Simulation summary

| compound | symmetry | observed | theory | volume [Å^3/atom] |
|---|---|---|---|---|
| AlCaNaO6Te | P312 | - | r²SCAN+rVV10 | 11.6 |
| Pd2S4Th | I41/a | - | r²SCAN+rVV10 | 20.0 |
| Ag4Be3Ge3Li2S12 | Pc | - | DFT-HSE06 | 19.5 |
| Be8Ge15N32RuZn8 | P-4 | - | B3LYP | 10.6 |
| C3Ga2Hf6Pb3 | P-3m1 | - | DFT-r2SCAN | 18.9 |
| Li2MgHf2N4 | P63/mmc | - | DFT-r2SCAN | 10.6 |
| BiAsO3 | I41md | - | DFT-r2SCAN | 17.2 |
| HfSn2 | Fddd | - | DFT-r2SCAN | 25.1 |
| Cd6Mg11Se30SnZn12 | P1 | - | HSEsol | 25.0 |
| ZnInAl2AsSe4 | C2 | - | r²SCAN+rVV10 | 24.7 |
| FeCoAlSi | F-43m | - | DFT-r2SCAN | 10.7 |
| Co4Fe3Ga | P4/mmm | - | DFT-r2SCAN | 11.5 |
| MnPtI4 | P42/mcm | - | r²SCAN+U+rVV10 | 41.4 |
| Sc2Te3 | P-31c | Sc2Te3 (Fddd): volume = 29.41 Å³/atom (298 K, diffraction) | r²SCAN+rVV10 | 29.9 |
| PbBiO2Cl | Cmcm | volume = 19.49 Å³/atom (diffraction) | DFT-r2SCAN | 19.7 |
| ordered GeTe0.4S1.6 | I-4 | - | DFT-r2SCAN | 26.7 |